formula	symmetry	case	theory	remark	result	experiment
Mn2Ir4GaAl	P4/mmm	-	DFT (PBEsol)	-	D(E) averaged from about 0.2 eV below to about 0.2 eV above EF 0.614 states/eV per atom; spin polarization near EF 95.69 %; largest single-site spin moment (m_max) 3.405 μ_B; MCA energy (positive for easy-axis anisotropy) 0.040 meV atom⁻¹; uniaxial magnetocrystalline anisotropy constant Ku (positive for easy axis) 0.471 MJ/m³; orbital part of the moment on the most strongly magnetic element 0.098 μ_B	-
AuZrP2	P4/nmm	in the CuZrP2 lattice	HSE06 hybrid DFT	-	D(E) averaged from about 0.2 eV below to about 0.2 eV above EF 0.252 states/eV per atom	-
Si7C	Pm	-	rSCAN	-	D(E) averaged from about 0.2 eV below to about 0.2 eV above EF 0.051 states/eV per atom	-
CaNiO2	P4/mmm	under 12 GPa pressure	LDA (VWN)	-	D(E) averaged from about 0.2 eV below to about 0.2 eV above EF 0.662 states/eV per atom; mean Fermi velocity ⟨vF⟩ 2.268 10⁵ m/s; largest single-site spin moment (m_max) 0.240 μ_B	-
RhCoNi2Cu2	Cm	-	HSE06 hybrid DFT	-	D(E) averaged from about 0.2 eV below to about 0.2 eV above EF 0.354 states/eV per atom; spin polarization near EF -22.57 %; largest single-site spin moment (m_max) 2.200 μ_B	-
nickel (Ni)	R-3m	-	DFT-LDA	-	D(E) averaged from about 0.2 eV below to about 0.2 eV above EF 1.822 states/eV per atom; mean Fermi velocity ⟨vF⟩ 2.116 10⁵ m/s; spin polarization near EF -80.24 %; largest single-site spin moment (m_max) 0.631 μ_B	Ni (Fm-3m): ordered moment 0.62 μB (for Ni, neutron scattering)
Ca6Cr2O	Fm-3m	-	HSE06 hybrid DFT	not the ground state	D(E) averaged from about 0.2 eV below to about 0.2 eV above EF 0.560 states/eV per atom; spin polarization near EF -11.69 %; largest single-site spin moment (m_max) 4.755 μ_B	-
Cr2Au3Cu	P4/mmm	-	r2SCAN meta-GGA	not the ground state	D(E) averaged from about 0.2 eV below to about 0.2 eV above EF 0.482 states/eV per atom; spin polarization near EF 26.64 %; largest single-site spin moment (m_max) 3.835 μ_B	-
LaScO	P4/nmm	-	TM	-	D(E) averaged from about 0.2 eV below to about 0.2 eV above EF 1.111 states/eV per atom	-
WMoSi3C5	R3m	-4.5% (0001) biaxial strain	vdW-DF-cx	-	D(E) averaged from about 0.2 eV below to about 0.2 eV above EF 0.417 states/eV per atom	-
SrPtGa2Si	I4mm	under 5 GPa pressure	SCAN	-	D(E) averaged from about 0.2 eV below to about 0.2 eV above EF 0.360 states/eV per atom	-
PtCoNi	P3m1	-	HSE06 hybrid DFT	-	D(E) averaged from about 0.2 eV below to about 0.2 eV above EF 0.384 states/eV per atom; spin polarization near EF -30.22 %; largest single-site spin moment (m_max) 2.187 μ_B	-